{"compound": "scheelite hafnium germanate", "method": "DFT-LDA", "atomic volume [Å^3/atom]": 10.0, "observed": "volume = 10.34 Å³/atom (diffraction)"}
{"compound": "CsCdInTe3", "space_group": "C2/c", "method": "revPBE+D3", "remark": "it relaxed far from the starting structure", "atomic volume [Å^3/atom]": 39.4, "observed": "volume = 39.58 Å³/atom (293 K, diffraction)"}
{"compound": "thorium oxyselenide (ThOSe)", "space_group": "P4/nmm", "method": "RPBE", "atomic volume [Å^3/atom]": 19.7, "observed": "volume = 19.10 Å³/atom (diffraction)"}
{"compound": "mullite-type BiMn₂O₅", "method": "revPBE+D3, Reuss's bound, as under hydrostatic pressure", "remark": "D3 may have made this false", "bulk modulus K [GPa]": 135, "observed": "bulk modulus = 138 GPa (synchrotron powder XRD in diamond anvil cell)"}
{"compound": "silver pyrovanadate (Ag₄V₂O₇)", "space_group": "Pbca", "method": "revPBE", "remark": "it relaxed far from the starting structure", "atomic volume [Å^3/atom]": 19.8}
{"compound": "K₃SmAs₂S₈", "space_group": "C2/c", "method": "vdW-DF3-opt2", "atomic volume [Å^3/atom]": 26.8, "observed": "volume = 27.49 Å³/atom (220 K, diffraction)"}
{"compound": "chalcopyrite copper gallium sulfide", "method": "DFT-LDA", "isotropic shear modulus [GPa]": 41.3, "E (polycrystalline average) [GPa]": 108, "ν_iso": 0.313, "C11 [GPa]": 130, "C12 [GPa]": 78.9, "C13 [GPa]": 79.6}
{"compound": "chalcopyrite copper gallium telluride", "space_group": "I4̄2d", "method": "RPBE", "ΔHf [eV/atom]": -0.29, "observed": "formation enthalpy = -168.2 kJ/mol"}
{"compound": "delta-TaN", "space_group": "Fm-3m", "method": "r2SCAN+rVV10", "ΔHf [eV/atom]": -1.05, "observed": "TaN (phase not stated): formation enthalpy = -58.2 kcal/mol (298 K)"}
{"compound": "NbAu2", "space_group": "P6/mmm", "method": "SCAN", "atomic volume [Å^3/atom]": 16.8, "observed": "volume = 16.89 Å³/atom (diffraction)"}
{"compound": "PtHg₂", "space_group": "P4/mmm", "method": "r2SCAN+rVV10", "energy of cohesion [eV/atom]": 2.63}
{"compound": "gadolinium monosilicide (GdSi)", "space_group": "Pnma", "method": "DFT-LDA", "spin magnetic moment of Gd [Bohr magnetons]": 7.00}
{"compound": "aluminum oxychloride (AlOCl)", "space_group": "Pmmn", "method": "BLYP", "remark": "it relaxed far from the starting structure", "ΔHf [eV/atom]": -2.49, "observed": "formation enthalpy = -794.8 kJ/mol (powder, 298 K, solution calorimetry)"}
{"compound": "gold(III) chloride (AuCl₃)", "space_group": "P2₁/c", "method": "r²SCAN", "energy of cohesion [eV/atom]": 2.25}
{"compound": "antifluorite magnesium plumbide", "method": "OFR2", "longitudinal acoustic velocity (vL) [km s⁻¹]": 3.90, "transverse speed of sound [km s⁻¹]": 2.41, "Debye temperature [K]": 267, "observed": "Debye temperature = 274 K"}
{"compound": "α-bismuth niobate", "method": "BLYP", "atomic volume [Å^3/atom]": 15.2, "observed": "volume = 13.83 Å³/atom (diffraction)"}